Computed values

## cubic BaF₂ in Fm3̄m, cubic
WC+SOC results
computed Eg: 6.91 eV
measured: band gap 10.6 eV (probably a direct gap, at 298 K, by two-photon absorption)

## tetragonal NbTaO₅ in I4mm, tetragonal
LDA+U results
computed Eg: 1.12 eV